DFT results

Within r2SCAN meta-GGA, Al1 C3 N1 Sn3 [Pm] is found to have a volume per atom of 15 Å^3/atom. Ca1 Cd1 N4 Si2 [I-4] (on the lattice of CaZnSi2N4) was studied in GGA-PBEsol, where its calculated min. direct gap equals 3.211 eV. Within HSE06 hybrid DFT, CaAg2SiSTe3 [Cm] is found to have a calculated E_g of 2.0 eV. Within MS-PBEl, Ag1 Cu1 Hf2 [P4mm] is found to have an average DOS within approximately ±0.2 eV of the Fermi level of 0.532 states/eV per atom and a mean Fermi velocity ⟨v_F⟩ of 4.871 10⁵ m/s. Within r2SCAN+D3(BJ)-ATM, Ag2 Cu1 Ta1 Te4 [P-42m] (at 6 GPa) is found to have a calculated min. direct gap of 1.365 eV. ordered CdGe₀.₅Si₀.₅As₂ [I-4] (at 3 GPa) was studied in PET-OMAD-S (machine-learned potential), where its volume per atom equals 23 Å^3/atom. ordered Cs₁.₅K₀.₅AuAs₀.₅P₀.₅ [Pm] was studied in r2SCAN meta-GGA, where its enthalpy of formation equals -0.6 eV/atom. Within MACE-MPA-0 (machine-learned potential), La1 Mg1 Pd1 Si2 [I-4m2] is found to have a lowest optical phonon frequency at Γ (imaginary shown as negative) of 88.31 cm-1. Within r2SCAN meta-GGA, Ag1 C4 In1 N2 P2 [Cmm2] is found to have a lowest optical phonon frequency at Γ (imaginary shown as negative) of -30.18 cm-1, a direction-averaged optical dielectric constant of 2.594 and a mean long-wavelength refractive index of 1.611. Co1 Pd3 [P4/mmm] (-1% biaxial strain in the (001) plane) was studied in PBEsol+SOC, where its magnetic moment per atom equals 0.7 μ_B/atom. Measurements on unstrained Co1 Pd3 (alloy, Fm-3m) find a saturation moment per atom of 0.85 μB (magnetic induction). Y3AgGa2 [P4/mmm] was studied in r2SCAN+D3(BJ), where its enthalpy of formation equals -0.6 eV/atom. Within GGA-PBEsol, ordered Cd₀.₅Zn₀.₅S₀.₆₂₅Se₀.₃₇₅ [P3m1] is found to have an enthalpy of formation of -0.7 eV/atom. PdNi2In [P4/mmm] was studied in HSE03 (remark: doubtful: it relaxed to a cell whose proportions differ from the given one's by over 8%; without LO-TO splitting), where its highest-frequency Γ mode without LO–TO splitting equals 210 cm-1. Te1 Zn1 [P6₄22] (+2.4% biaxial strain in the (11-20) plane, other dimensions held) was studied in bond-order (force field) (remark: doubtful: it relaxed to a cell whose proportions differ from the given one's by over 8%), where its lowest optical phonon frequency at Γ (imaginary shown as negative) equals 46.50 cm-1. Within HSE06 hybrid DFT, In1 Nd1 O1 Se2 [P4/nmm] is found to have a calculated E_g of 0.0 eV. Within HSE06 hybrid DFT, Ag1 Al1 O2 [Pna2₁] is found to have an a-axis length of 5.450 Å, a cell parameter along the b axis of 6.975 Å, a length of lattice vector c of 5.406 Å, a calculated density of 5.393 g/cm³ and an average nearest-neighbor distance ⟨d_NN⟩ of 1.910 Å. Measurements on it find a = 5.431, b = 6.98, c = 5.375 Å (diffraction, on the paper's own axes). Within CHGNet 0.3.0 (machine-learned potential), Cu1 N1 V1 [P4/nmm] (at 12 GPa) is found to have a lowest optical phonon frequency at Γ (imaginary shown as negative) of -76.10 cm-1. Al1 Ba2 Nb1 O6 [Fm-3m] (+3% uniaxial strain along [111], other dimensions held) was studied in GGA-PBEsol, where its lowest optical phonon frequency at Γ (imaginary shown as negative) equals 118.9 cm-1, its direction-averaged optical dielectric constant equals 4.943, its mean long-wavelength refractive index equals 2.223 and its birefringence (n_e − n_o) equals 0.011. S5 Se1 Sr6 [C2/m] (+2.25% biaxial strain in the (001) plane, other dimensions held) was studied in r2SCAN meta-GGA (remark: without LO-TO splitting), where its highest-frequency Γ mode without LO–TO splitting equals 227 cm-1. Within SevenNet-0 (machine-learned potential), tetragonal scheelite BiVO₄ is found to have a volume per atom of 13 Å^3/atom. Experimentally, BiVO4 (Pbcn) has a volume of 13.46 Å³/atom (diffraction). Within GGA-PBEsol, epsilon-FeSi-type NiSi (-1.2% uniaxial strain along [001]) (remark: without LO-TO splitting) is found to have a highest-frequency Γ mode without LO–TO splitting of 389 cm-1. Experimentally, NiSi (Pnma) has a highest zone-centre phonon of 398 cm⁻¹ (film, Raman scattering at room temperature). scheelite-type CaMoO4 [I41/a] (-1% uniaxial strain along [001]) was studied in r2SCAN meta-GGA (remark: without LO-TO splitting), where its highest-frequency Γ mode without LO–TO splitting equals 895 cm-1. In experiments on unstrained CaMoO4 (I41/a), the highest zone-centre phonon is 877 cm⁻¹ (Raman spectroscopy). Within r2SCAN+D3(BJ), Ag1 I1 [Cmme] (remark: doubtful: it relaxed to a cell whose proportions differ from the given one's by over 8%; without LO-TO splitting) is found to have a highest-frequency Γ mode without LO–TO splitting of 203 cm-1. As measured, Ag1 I1 (P63mc) has a highest zone-centre phonon of 112 cm⁻¹ (nanostructure, Raman scattering). Ti2WMoS2Se6 [Pmm2] was studied in revTPSS (remark: doubtful: it includes the strain energy of another functional's geometry), where its mixing energy relative to W₃MoS₂Se₆ and Ti₃MoS₂Se₆ in the Pmm2 structure equals 36.96 meV/atom. As3 Ga2 In5 P4 [R3m] was studied in GGA-PBEsol, where its single-crystal elastic constant C44 equals 28.93 GPa, its Poisson's ratio from the Hill-averaged bulk and shear moduli equals 0.284, its calculated Vickers hardness (empirical relation) equals 4.898 GPa, its polycrystalline longitudinal sound velocity equals 4.623 km/s, its S-wave velocity of the polycrystalline material equals 2.538 km/s and its Θ_D (elastic) equals 288.0 K. InB4N5 [Imm2] (at 4.5 GPa) was studied in PET-OMat-S (machine-learned potential), where its average κ_L at 300 K equals 54.96 W/(m·K) and its isotropic average of the lattice thermal conductivity tensor at 300 K in the absence of isotopic disorder equals 58.52 W/(m·K). Within GGA-PBEsol, Al1 Mo1 Ti1 Zn1 [Pmmm] is found to have a volume per atom of 15 Å^3/atom. O6 S1 Si1 Sr1 [P312] was studied in r2SCAN meta-GGA (remark: doubtful), where its hole effective mass m_h* harmonically averaged over directions equals 4.827 m_e. Within evGW@r2SCAN, RbLaSe2 [P-3m1] is found to have a calculated min. direct gap of 4.541 eV. Within HSE06 hybrid DFT, Pb1 Se1 Te1 Zn1 [Cc] (on the lattice of CdZnSeTe) is found to have a calculated min. direct gap of 1.688 eV. Pt1 S1 [P4₂/m] (+1.5% biaxial strain in the (001) plane) was studied in HSE06 hybrid DFT, where its lattice strain Δd/d_0 of the (001) planes equals -1.213 %. Na2 O4 Pd3 [Immm] was studied in GGA-PBEsol, where its lowest optical phonon frequency at Γ (imaginary shown as negative) equals 75.86 cm-1.